RaTaO₂N (P4/mmm, #123)
functional: r2SCAN+rVV10
mass per unit volume: 10.64 g/cm³
formation energy with respect to competing phases: 54 meV atom⁻¹
cohesion energy: 6.64 eV/atom

Nb6RuPd (Pm-3)
functional: r2SCAN meta-GGA
shear modulus μ: 86 GPa
Young's modulus of elasticity: 226 GPa

Ti7MoN8 (Fm-3m)
functional: r2SCAN+rVV10
atomic volume: 9.5 A^3/atom

Ca₄Ga₂N (I4₁/amd, #141)
functional: r2SCAN meta-GGA
shear modulus μ: 35 GPa
Young's modulus of elasticity: 86 GPa

B2 ScPd, (211) surface plane
functional: r2SCAN+rVV10
electron work function: 3.45 eV

La₂InO₂ (I4/mmm, #139)
functional: DFT (PBEsol)
bulk modulus B: 55 GPa

BaLaTe₄ (C2/m, #12)
functional: r2SCAN meta-GGA
mass per unit volume: 5.89 g/cm³
formation energy with respect to competing phases: 33 meV atom⁻¹
cohesion energy: 4.01 eV/atom
DOS(EF): 0.35 per eV per atom

Ca3GeSi2O9 (C2/c)
functional: HSE06 hybrid DFT
calculated band gap: 5.97 eV

Hf₄GaN₂ (P6₃/mmc, #194), (101̄0) surface plane
functional: r2SCAN meta-GGA
specific surface energy: 1.86 J m⁻²

LiTiVO₄ (Imma, #74)
functional: r2SCAN+U
formation energy from the elements: -2.84 eV/atom

CsYCdSe₃ (Cmcm, #63)
functional: G0W0 with spin-orbit coupling
calculated band gap: 3.64 eV
observed: optical gap 2.54 eV (for light along the 11.1 Å axis, at an unstated temperature, by optical absorption, on a single crystal)

Fe₂HfAl (Fm3̄m, #225)
functional: r2SCAN meta-GGA
largest atomic magnetic moment: 2.22 μ_B
magnetisation μ0M: 0.00 T
modulus of the electron spin polarization P(EF): 0.00 %
energetic preference for ferromagnetism over the lowest-lying alternative ordering: -46 meV per magnetic atom

Fe₈Pt (I4/mmm, #139)
functional: r2SCAN meta-GGA
magnetic moment: 2.49 μ_B/atom

V3TcB4 (Imm2)
functional: r2SCAN meta-GGA
atomic volume: 9.1 A^3/atom

TiV₃O₉ (C2/m, #12)
functional: r2SCAN+U
formation energy from the elements: -2.53 eV/atom

yttrium oxynitrate (YO(NO₃)) (Pcca, #54)
functional: r2SCAN+D4
shear modulus μ: 39 GPa
Young's modulus of elasticity: 96 GPa

Rb24La7MoSb16O48 (P-3m1)
functional: r2SCAN meta-GGA
remark: the magnetic order is undecided
largest atomic magnetic moment: 1.77 μ_B
magnetisation μ0M: 0.02 T

NbBO₄ (I4₁/amd, #141)
functional: r2SCAN+rVV10
atomic volume: 8.8 A^3/atom
observed: volume 8.81 Å³/atom (diffraction)

LiMgVO₄ (Cmcm, #63), ion: Cu, by: interstitial, directions: 1
functional: r2SCAN (on a learned potential's structures, which DFT didn't relax again where its forces were small, with any size correction from that potential's own relaxations)
interstitial Cu migration barrier along the lowest-energy path: 0.623 eV

sulvanite-type Cu3TaSe4 (P-43m), (100) surface
functional: r2SCAN meta-GGA
valence band maximum below the vacuum level: 4.69 eV

Ga₂AlAsTe₃ (P1, #1)
functional: an optimally tuned hybrid with spin-orbit coupling
calculated band gap: 1.63 eV

Cu₄SiP₈ (I4₁/a, #88)
functional: r2SCAN meta-GGA
atomic volume: 16.3 A^3/atom

Ti₆NiC₄ (Cmcm, #63)
functional: r2SCAN meta-GGA
bulk modulus B: 209 GPa

Ba2Cu2S3 (C2/m)
functional: r2SCAN+rVV10
mass per unit volume: 4.65 g/cm³
formation energy with respect to competing phases: 83 meV atom⁻¹
cohesion energy: 4.56 eV/atom

CeCu3Mn4O12 (Im-3)
functional: r2SCAN meta-GGA
shear modulus μ: 103 GPa
Young's modulus of elasticity: 267 GPa

CsYbS2 (P63/mmc)
functional: r2SCAN+rVV10
formation energy from the elements: -1.94 eV/atom

ZnGa₂SiAs₄ (I4̄2m, #121)
functional: r2SCAN meta-GGA
calculated band gap: 1.28 eV

Li₂CuF₄ (Pc, #7)
functional: r2SCAN meta-GGA
shear modulus μ: 28 GPa
Young's modulus of elasticity: 73 GPa

Hg₈Cd₇NiO₁₆ (C2/m, #12)
functional: HSE06 hybrid DFT
calculated band gap: 1.94 eV

Cu15Te8 (P3m1)
functional: r2SCAN+rVV10
formation energy from the elements: -0.05 eV/atom

ordered TiGe₀.₅Si₀.₅ (P2₁/m, #11), (011) surface plane
functional: r2SCAN meta-GGA
electron work function: 4.07 eV

KFeAs₂O₇ (P1̄, #2)
functional: r2SCAN+rVV10
atomic volume: 13.9 A^3/atom